Eu3Bi2S4F4 (I4/mmm): theory against experiment

### Lattice constant a
| source | value | notes |
|---|---|---|
| rVV10 | 4.098 Å | calculated |
| measured | 4.077 Å | tetragonal 3244-type, 300 K, powder XRD |

### Lattice constant c
| source | value | notes |
|---|---|---|
| rVV10 | 32.32 Å | calculated |
| measured | 32.433 Å | tetragonal 3244-type, 300 K, powder XRD |

### Net moment
| source | value | notes |
|---|---|---|
| rVV10 | 1.552 μB/atom | calculated |
| HSE06+D3(BJ) | 1.587 μB/atom | calculated |
| r²SCAN+D3(BJ) | 1.584 μB/atom | calculated |
| r²SCAN+rVV10 | 1.565 μB/atom | calculated |
| measured | 1.291 μB | saturation moment per atom, polycrystal, saturation value of a Brillouin fit to M(H) at 5 K |